DFT results

Co3Pt (space group P2/m) was studied in r2SCAN, where its maximum on-site magnetic moment equals 2.13 Bohr magnetons, its volume magnetization μ0M equals 1.49 T, its magnitude of the spin polarization at the Fermi level equals 71 % and its E(lowest non-FM order) − E(FM) equals 27.3 meV per magnetic atom. In experiments on Co3Pt (hexagonal, P63/mmc), the saturation magnetisation is 1.38 T (298 K). Ag15Al7Cm[BO3(OH)](BO4)7 (space group P1) was studied in r2SCAN (remark: the magnetic order is undecided), where its maximum on-site magnetic moment equals 6.15 Bohr magnetons, its volume magnetization μ0M equals 0.12 T and its E(lowest non-FM order) − E(FM) equals 0.0 meV per magnetic atom. Bi3Mo4O16 (space group Cc) was studied in r2SCAN (remark: the magnetic order is undecided), where its maximum on-site magnetic moment equals 0.28 Bohr magnetons, its volume magnetization μ0M equals 0.04 T, its magnitude of the spin polarization at the Fermi level equals 57 % and its E(lowest non-FM order) − E(FM) equals 0.0 meV per magnetic atom. Cd2Cu4MnTi6 (space group I4/mmm) was studied in r2SCAN (remark: the magnetic order is undecided), where its maximum on-site magnetic moment equals 0.67 Bohr magnetons, its volume magnetization μ0M equals 0.11 T, its magnitude of the spin polarization at the Fermi level equals 30 % and its E(lowest non-FM order) − E(FM) equals 3 meV per magnetic atom. Ir4Al3Si (space group Im-3m) was studied in r2SCAN, where its maximum on-site magnetic moment equals 0.28 Bohr magnetons, its volume magnetization μ0M equals 0.13 T, its magnitude of the spin polarization at the Fermi level equals 66 % and its E(lowest non-FM order) − E(FM) equals 7 meV per magnetic atom. GaNNi4 (space group Cmmm) was studied in r2SCAN (remark: the magnetic order is undecided), where its maximum on-site magnetic moment equals 0.45 Bohr magnetons, its volume magnetization μ0M equals 0.00 T, its magnitude of the spin polarization at the Fermi level equals 0.00 % and its E(lowest non-FM order) − E(FM) equals -1 meV per magnetic atom. Within r²SCAN+rVV10, Bi18GdSb5Se36 (space group Pm) (remark: the magnetic order is undecided) is found to have a maximum on-site magnetic moment of 6.99 Bohr magnetons. Within r2SCAN, Be4CoFe (space group F-43m) is found to have a maximum on-site magnetic moment of 2.78 Bohr magnetons, a volume magnetization μ0M of 0.95 T, a magnitude of the spin polarization at the Fermi level of 39 % and an E(lowest non-FM order) − E(FM) of 71 meV per magnetic atom. Within r2SCAN, Sc13Zr2N16 (space group I4/mmm) (remark: the magnetic order is undecided) is found to have a maximum on-site magnetic moment of 0.12 Bohr magnetons, a volume magnetization μ0M of 0.03 T and a magnitude of the spin polarization at the Fermi level of 63 %. Within r2SCAN, C19Ca4V9 (space group Cmmm) (remark: the magnetic order is undecided) is found to have a maximum on-site magnetic moment of 0.24 Bohr magnetons, a volume magnetization μ0M of 0.05 T, a magnitude of the spin polarization at the Fermi level of 8 % and an E(lowest non-FM order) − E(FM) of -1 meV per magnetic atom. Fe5Sn3 (space group P63/mcm) was studied in r2SCAN, where its maximum on-site magnetic moment equals 2.88 Bohr magnetons, its volume magnetization μ0M equals 0.74 T, its magnitude of the spin polarization at the Fermi level equals 34 % and its E(lowest non-FM order) − E(FM) equals -16 meV per magnetic atom. In the lab, Fe5Sn3 (B8_2, P63/mmc) shows an ordered moment of 2.1 μB (for Fe, 77 K). La3NSb (space group Pnma) was studied in r2SCAN (remark: the magnetic order is undecided), where its maximum on-site magnetic moment equals 0.15 Bohr magnetons, its volume magnetization μ0M equals 0.04 T and its magnitude of the spin polarization at the Fermi level equals 15 %. S2Ta (space group Ama2) was studied in r²SCAN+rVV10, where its maximum on-site magnetic moment equals 0.33 Bohr magnetons, its volume magnetization μ0M equals 0.00 T and its E(lowest non-FM order) − E(FM) equals -12 meV per magnetic atom. Cu2RhSiTe4 (space group I-42m) was studied in HSE06 (remark: the magnetic order is undecided), where its maximum on-site magnetic moment equals 1.42 Bohr magnetons and its volume magnetization μ0M equals 0.00 T. Ca3In2N3 (space group I4/mmm) was studied in r2SCAN (remark: the magnetic order is undecided), where its maximum on-site magnetic moment equals 0.45 Bohr magnetons, its volume magnetization μ0M equals 0.04 T, its magnitude of the spin polarization at the Fermi level equals 59 % and its E(lowest non-FM order) − E(FM) equals 0.0 meV per magnetic atom. Ni5OF8 (space group C2/m) was studied in r²SCAN+U, where its maximum on-site magnetic moment equals 1.75 Bohr magnetons, its volume magnetization μ0M equals 0.00 T and its E(lowest non-FM order) − E(FM) equals -27 meV per magnetic atom. CuIr24O52 (space group C2/m) was studied in r2SCAN, where its maximum on-site magnetic moment equals 0.40 Bohr magnetons, its volume magnetization μ0M equals 0.00 T, its magnitude of the spin polarization at the Fermi level equals 0.00 % and its E(lowest non-FM order) − E(FM) equals -11 meV per magnetic atom. CoReTa2 (space group Fm-3m) was studied in r2SCAN, where its maximum on-site magnetic moment equals 1.64 Bohr magnetons, its volume magnetization μ0M equals 0.32 T, its magnitude of the spin polarization at the Fermi level equals 38 % and its E(lowest non-FM order) − E(FM) equals 26 meV per magnetic atom. Mn12P23N (space group P1) was studied in r2SCAN, where its maximum on-site magnetic moment equals 2.69 Bohr magnetons and its volume magnetization μ0M equals 0.00 T. Within r²SCAN+U, CuO6V2 (space group C2/c) is found to have a maximum on-site magnetic moment of 0.66 Bohr magnetons, a volume magnetization μ0M of 0.00 T and an E(lowest non-FM order) − E(FM) of -4 meV per magnetic atom. When CuO6V2 (triclinic, P-1) is measured, the ordered moment is 0.7 μB (for Cu, 0 K, powder neutron diffraction with NMR extrapolation). Within r²SCAN+rVV10, As16Bi31S32Tc (space group Pm) (remark: the magnetic order is undecided) is found to have a maximum on-site magnetic moment of 1.26 Bohr magnetons, a volume magnetization μ0M of 0.01 T and an E(lowest non-FM order) − E(FM) of -1 meV per magnetic atom. CoN3NaSr2 (space group P21/m) was studied in r2SCAN, where its maximum on-site magnetic moment equals 1.60 Bohr magnetons, its volume magnetization μ0M equals 0.00 T and its E(lowest non-FM order) − E(FM) equals -21 meV per magnetic atom. Within r2SCAN, Ca2Fe2KLaO9Te (space group P21) is found to have a maximum on-site magnetic moment of 3.68 Bohr magnetons, a volume magnetization μ0M of 0.00 T and an E(lowest non-FM order) − E(FM) of -277 meV per magnetic atom. As35Ga18In17MnSe (space group Pm) was studied in r²SCAN+rVV10, where its maximum on-site magnetic moment equals 4.16 Bohr magnetons, its volume magnetization μ0M equals 0.00 T and its E(lowest non-FM order) − E(FM) equals -4 meV per magnetic atom.